crystal; symmetry; case; theory; result; lab value
LiGe3P3; Pmc21; -; DFT-r2SCAN; "rigidity modulus 24 GPa; Young's modulus E 59 GPa"; -
NiGa2Se4; P-3m1; -; r2SCAN+rVV10; formation enthalpy -0.61 eV/atom; -
Zr3SnO8; P2; -; an optimally tuned hybrid (PBE-based); "tuned fraction of short-range exact exchange 24.8 %; second central moment of the Wannier function used in the tuning procedure 1.06 Å²"; -
Cd3ZnSe4; P-43m; wavelength: 450, thickness: 1000, diameter: 30, bias: 2, gap: HSE06, bands: semilocal; a photodiode's simulation (drift-diffusion, with HSE06's gap and AMSET on r2SCAN's bands); "photodiode f_3dB 26.90 GHz; quantum efficiency η at λ = 450 nm 100 %; η × f_3dB 26.90 GHz; saturation current density J_sat 2232.3 A/cm²"; -
Ca6Al2O; C2/m; -; DFT-HSE06; computed bandgap energy 0.00 eV; -
Bi2Mg2Te5; P-3m1; against: Si; G0W0 from r2SCAN; computed E_g (G0W0) 1.05 eV; -
delta-tungstic oxide; -; Cl_i; r2SCAN, against HSE06's band edges; "donor ionization energy ΔE_D from the conduction band edge 0.60 eV; acceptor charge transition level referenced to the VBM 2.37 eV; ionization energy of the deepest defect level, measured from the nearer band edge 1.31 eV"; -
LaP3O9; C2221; -; r2SCAN+rVV10; atomic volume 13.8 A^3/atom; volume 13.90 Å³/atom (diffraction)